DFT results

compound & space group & system & functional & remark & result & lab value \\
\hline
(010) YNbN2O surface & Pmc2_1 & 12.3 Å slab & HISS & doubtful: it includes the strain energy of another functional's geometry & surface energy σ 0.96 J m-2 & - \\
PdCu3 & I4/mmm & - & HSE06 & - & calculated bandgap energy 0.00 eV & PdCu3 (Fm-3m): band gap = 0 eV (a metal, no gap) \\
MnPt7 & I4/mmm & neutral Pt vacancy (site 1 of 3), 32-atom cell, Mn-rich & PBEsol & doubtful & defect formation enthalpy ΔHf 1.19 eV & - \\
indium(II) sulfide & Pnnm & Ca_In center, substitution level 1/16 & PBEsol & doubtful: it relaxed to a cell whose proportions differ from the given one's by over 8% & calculated energy gap between occupied and unoccupied states 0.000 eV & - \\
indium gallium aluminum phosphide InGaAl2P4 & I-4 & Ge_Al center (site 2 of 2), substitution level 1/10 & r2SCAN+rVV10 & - & ΔE_sub 2.44 eV & - \\
niobium vanadium molybdenum silicide Nb3V3Mo6Si4 & P1 & - & r2SCAN+D3(BJ) & - & DOS within ~0.4 eV of EF 0.443 states/eV per atom; enthalpy of mixing ΔH_mix from the R32 end members V3Mo3Si2 and Nb3Mo3Si2 25.60 meV/atom & - \\
CdSe & Fm-3m & Sr substituting for Cd, 1 in 16 & r2SCAN & - & lattice constant a 5.724 Å; average distance from the dopant site to its 6 nearest neighbors 3.000 Å; ΔV/V (per-atom volumes) 2.068 % & - \\
PtPd4Au4 intermetallic & I4/mmm & - & r2SCAN & - & average volume per atom 16.1 Å^3/atom & - \\
VAu & P4/nmm & neutral Au vacancy, 32-atom cell & PBEsol & - & DOS within ~0.4 eV of EF 1.132 states/eV per atom & - \\
lanthanum bismuth antimonide LaBi2Sb2 & Cmcm & - & optPBE-vdW & - & calculated bandgap energy 0.00 eV & - \\
La5Cu4P4O4Cl2 & I4/mmm & Cl_Cu^{0} center, 38-atom simulation cell & r2SCAN+SOC & doubtful: the cell, or its vacuum, may be too small for this result & DOS within ~0.4 eV of EF 0.165 states/eV per atom & - \\
mercury zinc sulfide HgZn2S3 & Pmm2 & - & M06-SX & - & calculated largest spacing between adjacent energy levels near the Fermi level 2.189 eV; calculated energy gap between occupied and unoccupied states 2.189 eV & - \\
Ba3SrAg intermetallic & Pm-3m & - & HSE06 & - & DOS within ~0.4 eV of EF 1.033 states/eV per atom & - \\
Ba2Pt3PdGa4 intermetallic & C222 & Ge_Ga center (site 3 of 3), substitution level 1/12 & PBEsol & - & ΔE_sub -0.01 eV & - \\
Li2MgZrSe4 & P2/m & - & PBEsol & - & conduction-band effective mass 0.32 m0 & - \\
YScTe & P4/nmm & - & PBEsol & - & calculated bandgap energy 0.00 eV & - \\
Sr4YTe5 & I4/m & neutral Y-on-Te antisite (next to 4 Sr and 2 Y), 30-atom cell, from the pure elements & PET-OMAD-S (machine-learned potential) & - & defect formation enthalpy ΔHf 6.81 eV & - \\
indium aluminum phosphide InAl5P6 & C222 & P_i^{0} center, 24-atom simulation cell & r2SCAN & - & largest atomic shift in the host crystal 0.668 Å & - \\
AgCd2GaSe4 & Cm & (010) surface, 8.4 Å film & HSE06 & - & calculated direct gap Eg,dir 2.045 eV & bulk AgCd2GaSe4 (Pmn21): band gap = 1.7 eV (293 K, optical absorption edge) \\
(11-20) NiAs-type cobalt monoantimonide surface & P6_3/mmc & 5.7 Å slab & HISS & - & calculated bandgap energy 0.00 eV & - \\
Ti2MoAl5 intermetallic & P4/mmm & Mo_Ti^{0} center (site 2 of 2), 32-atom simulation cell & HISS & - & DOS within ~0.4 eV of EF 0.293 states/eV per atom & - \\
Bi2Se3 & P21/m & (100) surface, 7.2 Å film & WC & - & electron affinity (EA) 4.57 eV & - \\
theta-aluminum(III) oxide & - & H_O center (site 1 of 3), doped with 2.78% hydrogen & PBEsol & - & calculated largest spacing between adjacent energy levels near the Fermi level 4.310 eV; calculated energy gap between occupied and unoccupied states 0.191 eV & undoped Al2O3 (θ, C2/m): band gap = 7.4 eV \\
KNaC2 & Pnma & Rb substituting for K, 1 in 8 & r2SCAN+D4 & - & ΔE_sub 0.13 eV & - \\